Computed values

Calculations on SrCuGe2 (space group P21/m) with r2SCAN yield a theoretical VBM–CBM gap of 0.0 eV.
With v2-sregTM, we obtain for a Bi substitutional on S (site 4 of 4) in triclinic S2Se2VW (space group P1, no. 1) (on 1 of 8 sublattice sites) (remark: doubtful: the cells may differ in a second way, such as a distortion that only some of them made, so their differences needn't come from the stated change) a near-Fermi-level density of states (DOS, window half-width ≈ 0.4 eV) of 0.519 states/eV per atom.
With optPBE-vdW, we obtain for tetragonal IrPtW2 (space group P4/mmm, no. 123) a near-Fermi-level density of states (DOS, window half-width ≈ 0.4 eV) of 0.658 states/eV per atom.
Calculations on rhombohedral Al5PSb4 (space group R3m, no. 160) with PET-OMAD-S+D3(BJ) (machine-learned potential) yield a G_VRH of 28.60 GPa, a Young's modulus (Voigt–Reuss–Hill average) of 73.87 GPa, an elastic stiffness coefficient c11 of 101.3 GPa, an elastic stiffness coefficient c12 of 38.90 GPa, an elastic stiffness coefficient c13 of 34.48 GPa and an elastic stiffness coefficient c33 of 113.8 GPa.
With PBEsol, we obtain for a neutral Ag-on-In antisite (site 2 of 2) in tetragonal AgIn2NaTe4 (space group I-4, no. 82) (32-atom host supercell, chemical potentials taken from the elemental phases) (remark: doubtful) a formation enthalpy of 1.8 eV.
Calculations on the monoclinic InSe3Y(010) surface (space group P21/m, no. 11) (film thickness 8.3 Å) with PBEsol yield a surface energy of 0.4 J m-2.
With HSE06, we obtain for a neutral Te-on-Zn antisite (site 2 of 3) in rhombohedral Cd4S5Te2Zn3 (space group R3m, no. 160) (42 atoms/cell) a theoretical width of the largest electronic gap close to EF of 0.564 eV and a theoretical gap between the highest occupied and lowest unoccupied levels of 0.564 eV.
Calculations on a Mn substitutional on Cu in tetragonal Cu2F2SSeSr2 (space group P4mm, no. 99) (on 1 of 8 sublattice sites) with PBEsol yield a ΔE_sub of 1.0 eV.
With r2SCAN, we obtain for tetragonal Ba2Bi5Ga (space group I4mm, no. 107) a near-Fermi-level density of states (DOS, window half-width ≈ 0.4 eV) of 0.489 states/eV per atom.
Calculations on tetragonal Al3CuRu (space group I4mm, no. 107) with PBEsol yield a theoretical VBM–CBM gap of 0.0 eV.
Experiment gives Mn (I-43m) a volume of 12.21 Å³/atom (298 K, diffraction). With PET-OMat-S (machine-learned potential), we obtain for rhombohedral manganese metal (space group R-3m, no. 166) an atomic volume of 11 Å^3/atom.
Calculations on the (100) surface of Ti6RuFe (space group I4/mmm) (8.5 Å film) with HSE06 yield a theoretical VBM–CBM gap of 0.0 eV.
Calculations on WPd4 (space group I4/m) with MS-B86bl yield a reflectance at 589 nm of 66.50 %, a n at 589 nm of 5.186, an optical extinction coefficient at a wavelength of 589 nm of 4.864, a n at 193 nm of 0.918 and an optical extinction coefficient at a wavelength of 193 nm of 2.029.
Calculations on an atomically thin sheet of rhombohedral PtSSe (space group R-3m, no. 166) (2-layer) with HSE06+D3 yield a theoretical minimum direct band gap of 2.158 eV.
Calculations on the monoclinic Ag2GaInSe2Te2(100) surface (space group C2, no. 5) (film thickness 6.2 Å) with r2SCAN (remark: doubtful: the cells may differ in a second way, such as a distortion that only some of them made, so their differences needn't come from the stated change) yield an ionisation energy of 5.5 eV.
Calculations on a neutral Te vacancy defect in a sheet of S3Sn2Te (36-atom host supercell, chemical potentials taken from the elemental phases) with PET-OMat-S (machine-learned potential) yield a formation enthalpy of 0.9 eV.
Calculations on the cubic GaPdRhZn(110) surface (space group F-43m, no. 216) (film thickness 8.5 Å) with PBEsol yield a surface energy of 1.5 J m-2.
Calculations on the tetragonal Al5Rh4Ru(110) surface (space group P4/mmm, no. 123) (film thickness 8.4 Å) with optB88-vdW (remark: doubtful: it includes the strain energy of another functional's geometry) yield a surface energy of 2.1 J m-2.
With PBEsol, we obtain for the hexagonal AlCu5(10-10) surface (space group P-62m, no. 189) (film thickness 15.3 Å) a surface energy of 1.9 J m-2.
Calculations on a Co substitutional on Ir in hexagonal Ir3Ru (space group P63/mmc, no. 194) (on 1 of 18 sublattice sites) with HSE06 yield a near-Fermi-level density of states (DOS, window half-width ≈ 0.4 eV) of 0.772 states/eV per atom, an electron spin polarization in an energy window around EF of 4.58 %, a cell spin magnetic moment of 4.648 Bohr magnetons and a maximum site-projected spin moment of 2.454 Bohr magnetons.
Calculations on a neutral Ta vacancy defect in tetragonal IrNbTa2 (space group P42/mmc, no. 131) (32-atom host supercell, chemical potentials taken from the elemental phases) with r2SCAN yield a formation enthalpy of 3.5 eV.
Calculations on Y5InSe4 (space group I4/m) with r2SCAN yield a formation energy from the elements of -1.8 eV per atom.
With r2SCAN+D3(BJ), we obtain for the (10-10) surface of Au2Cu (space group P-62m) (6.5 Å film) a near-Fermi-level density of states (DOS, window half-width ≈ 0.2 eV) of 0.317 states/eV per atom.
With PET-OMat-S (machine-learned potential), we obtain for trigonal Mn2O6Zn (space group P-31m, no. 162) a lowest optical phonon frequency at Γ (imaginary shown as negative) of 150.2 1/cm.
With PET-OMat-S+D3(BJ) (machine-learned potential), we obtain for MgHgZn2TeSe3 (space group Cm) a bulk modulus K of 51 GPa.
With MS2, we obtain for a neutral Mg-on-In antisite in tetragonal In2Mg (space group I4/mmm, no. 139) (27-atom cell, Mg-rich growth conditions) (remark: doubtful: it includes the strain energy of another functional's geometry) a formation enthalpy of -0.3 eV.
Calculations on the tetragonal Au2MgY(110) surface (space group P4/mmm, no. 123) (film thickness 9.6 Å) with WC (remark: doubtful) yield a near-Fermi-level density of states (DOS, window half-width ≈ 0.2 eV) of 0.648 states/eV per atom.
Calculations on Se substituting for Sb (next to 4 Ga) in Ga3AlPSb3 (space group Amm2) (1 in 12) with r2SCAN (remark: doubtful) yield a ΔE_sub of -0.2 eV.
With r2SCAN, we obtain for triclinic OsP12Ru2 (space group P1, no. 1) a mass density of 5.428 g cm⁻³, an average nearest-neighbor distance of 2.208 Å, a lattice constant a of 4.726 Å, a b lattice parameter of 7.168 Å, a lattice constant c of 7.551 Å and an avg. distance from Os to its 6 NNs of 2.379 Å.
Calculations on cubic CoPtZn2 (space group Fm-3m, no. 225) with PBEsol yield a lowest optical phonon frequency at Γ (imaginary shown as negative) of 162.6 1/cm.
With r2SCAN, we obtain for a neutral Ba vacancy (site 1 of 2) in Ba3YSb2O9 (space group P-3m1) (30-atom cell) a near-Fermi-level density of states (DOS, window half-width ≈ 0.4 eV) of 0.008 states/eV per atom.
With r2SCAN, we obtain for monoclinic CInScTi2 (space group P2/m, no. 10) a lattice constant a of 4.263 Å, a b lattice parameter of 4.263 Å and a lattice constant c of 4.470 Å.